{"compound": "HfS3", "space_group": "P21/m, no. 11", "system": "+1.5% [010] uniaxial strain", "method": "HSE06+D3", "lattice constant a [Å]": 5.065, "lattice constant b [Å]": 3.631, "lattice constant c [Å]": 9.086, "density [g/cm³]": 5.498, "mean distance to the nearest neighbour [Å]": 2.317, "shortest distance from Hf to its first shell of neighbours [Å]": 2.579, "lab value": "HfS3 (P21/m): a = 5.092, b = 3.595, c = 8.967 Å (diffraction, on the paper's own axes); unstrained HfS3 (P21/m): density 5.7 g/cm³"}
{"compound": "SiTeI", "space_group": "C2/m, no. 12", "method": "r2SCAN+D3(BJ)", "lattice constant a [Å]": 15.09, "lattice constant b [Å]": 3.909, "lattice constant c [Å]": 8.014, "density [g/cm³]": 4.397, "mean distance to the nearest neighbour [Å]": 2.437, "mean distance from Si to its 4 nearest neighbours [Å]": 2.461}
{"compound": "ordered Mg0.5Cd0.5O", "space_group": "I-42d, no. 122", "system": "pressurized to 12 GPa", "method": "r2SCAN", "lattice constant a [Å]": 5.278, "lattice constant c [Å]": 6.727, "density [g/cm³]": 5.980, "mean distance to the nearest neighbour [Å]": 1.989, "mean distance from the Mg site to its 4 nearest neighbours [Å]": 1.926}
{"compound": "wurtzite BeO", "space_group": "P63mc, no. 186", "method": "r2SCAN", "lattice constant a [Å]": 2.694, "lattice constant c [Å]": 4.376, "density [g/cm³]": 3.019, "mean distance to the nearest neighbour [Å]": 1.645, "mean distance from Be to its 4 nearest neighbours [Å]": 1.647, "lab value": "a = 2.693, c = 4.395 Å (bromellite), density 3 g/cm³ (fiber)"}
{"compound": "LiFeF4", "space_group": "Cmmm, no. 65", "system": "+0.8% [100] uniaxial strain", "method": "HSE06", "lattice constant a [Å]": 6.447, "lattice constant b [Å]": 6.777, "lattice constant c [Å]": 3.058, "density [g/cm³]": 3.450, "mean distance to the nearest neighbour [Å]": 1.940, "shortest distance from Fe to its first shell of neighbours [Å]": 1.880}
{"compound": "MgCd2HgTe4", "space_group": "Pm", "method": "r2SCAN", "lattice constant a [Å]": 7.989, "lattice constant b [Å]": 4.632, "lattice constant c [Å]": 8.004, "density [g/cm³]": 5.704, "mean distance to the nearest neighbour [Å]": 2.820, "β of the conventional cell [°]": 109.3}
{"compound": "Ag2ZnSnTe4", "space_group": "I-4", "system": "+1.5% biaxial strain in the (001) plane", "method": "r2SCAN", "lattice constant a [Å]": 6.526, "lattice constant c [Å]": 12.21, "density [g/cm³]": 5.816, "mean distance to the nearest neighbour [Å]": 2.713, "shortest distance from Te to its first shell of neighbours [Å]": 2.658, "longest distance from Te to its first shell of neighbours [Å]": 2.815}
{"compound": "Hf2TiS5Se", "space_group": "Cm", "method": "r2SCAN+rVV10", "lattice constant a [Å]": 13.28, "lattice constant b [Å]": 3.585, "lattice constant c [Å]": 8.615, "density [g/cm³]": 5.429, "mean distance to the nearest neighbour [Å]": 2.497, "β of the conventional cell [°]": 106.1}
{"compound": "MnP-type NiSi", "system": "biaxially strained by +4.5% in the (001) plane", "method": "r2SCAN", "lattice constant a [Å]": 5.352, "lattice constant b [Å]": 3.493, "lattice constant c [Å]": 5.319, "density [g/cm³]": 5.796, "mean distance to the nearest neighbour [Å]": 2.294, "shortest distance from Si to its first shell of neighbours [Å]": 2.294, "lab value": "NiSi (Pnma): a = 5.15, b = 3.35, c = 5.6 Å (powder, X-ray diffraction, on the paper's own axes); unstrained NiSi (orthorhombic, Pnma): density 5.92 g/cm³ (theoretical density)"}
{"compound": "BaMg2SeS2", "space_group": "Immm", "system": "+3% uniaxial strain along [001]", "method": "r2SCAN", "lattice constant a [Å]": 4.114, "lattice constant b [Å]": 5.228, "lattice constant c [Å]": 13.70, "density [g/cm³]": 3.708, "mean distance to the nearest neighbour [Å]": 2.679, "shortest distance from S to its first shell of neighbours [Å]": 2.518}
{"compound": "ordered Mg0.125Cd0.25Zn0.625Se", "space_group": "P3m1, no. 156", "method": "r2SCAN", "lattice constant a [Å]": 4.098, "lattice constant c [Å]": 27.11, "density [g/cm³]": 5.087, "mean distance to the nearest neighbour [Å]": 2.489}
{"compound": "MgZn4Se3Te2", "space_group": "Cm", "method": "r2SCAN", "lattice constant a [Å]": 13.83, "lattice constant b [Å]": 4.182, "lattice constant c [Å]": 10.24, "density [g/cm³]": 5.016, "mean distance to the nearest neighbour [Å]": 2.503, "β of the conventional cell [°]": 119.6}